DFT results

[r2SCAN+U fit to orders, Monte Carlo] cobaltic fluoride (No. 72): Néel temperature by the fit to orders = 511 K [lab value: CoF3 (R-3c): Néel temperature = 460 K]
[r2SCAN+U fit to orders, Monte Carlo] CsFeO2 (P212121), transition: Néel: Néel temperature by the fit to orders = 851 K
[r2SCAN+U+rVV10 fit to orders, Monte Carlo] RbCr2Cl5 (Cmmm), transition: Néel: Néel temperature by the fit to orders = 111 K